DFT results

Calculations on AuBiTe2 in R-3m (on the lattice of InBiTe2) with HSE06 (remark: without LO-TO splitting) yield a maximum zone-center phonon frequency (no LO-TO splitting) of 88 cm^-1.
Calculations on AlB2-type VB₂ in P6/mmm (strained +1.5% in shear between [0001] and [11̄00]) with r2SCAN (remark: without LO-TO splitting) yield a maximum zone-center phonon frequency (no LO-TO splitting) of 936 cm^-1.
Calculations on BaCu₂GeS₃Se in P1 (biaxial ε∥ = -1%, (100) plane) with PBEsol (remark: without LO-TO splitting) yield a maximum zone-center phonon frequency (no LO-TO splitting) of 384 cm^-1.
With r2SCAN+D3(BJ), we obtain for cinnabar-type HgSe (+3% biaxial strain parallel to (112̄0), zero out-of-plane strain) (remark: without LO-TO splitting) a maximum zone-center phonon frequency (no LO-TO splitting) of 227 cm^-1. In experiments on unstrained HgSe (F-43m), the highest zone-centre phonon is 133 cm⁻¹ (90 K, Raman scattering).
Calculations on NbRh₂Cu in P4/mmm with HSE06 (remark: without LO-TO splitting) yield a maximum zone-center phonon frequency (no LO-TO splitting) of 235 cm^-1.
Calculations on Ga₂NP in Pmm2 with PBEsol (remark: without LO-TO splitting) yield a maximum zone-center phonon frequency (no LO-TO splitting) of 617 cm^-1.
With MACE-MPA-0 (machine-learned potential), we obtain for InPdCu2Sn8 in I4/mmm (remark: without LO-TO splitting) a maximum zone-center phonon frequency (no LO-TO splitting) of 133 cm^-1.
With r2SCAN, we obtain for hcp Sr (remark: without LO-TO splitting) a maximum zone-center phonon frequency (no LO-TO splitting) of 94 cm^-1.
Calculations on K₂AuBr₂Cl₂ in Cmmm (-1.5% biaxial strain parallel to (001), zero out-of-plane strain) with PBEsol (remark: without LO-TO splitting) yield a maximum zone-center phonon frequency (no LO-TO splitting) of 272 cm^-1.
With PBEsol, we obtain for anti-NiAs-type RhB (remark: without LO-TO splitting) a maximum zone-center phonon frequency (no LO-TO splitting) of 584 cm^-1.
Calculations on VWIrCu in Pmmm with PBEsol (remark: without LO-TO splitting) yield a maximum zone-center phonon frequency (no LO-TO splitting) of 278 cm^-1.
With PET-OMat-S (machine-learned potential), we obtain for ordered Cs₀.₂₅Rb₀.₅K₀.₂₅H in P4/mmm (biaxial ε∥ = -4.5%, (001) plane) (remark: without LO-TO splitting) a maximum zone-center phonon frequency (no LO-TO splitting) of 722 cm^-1.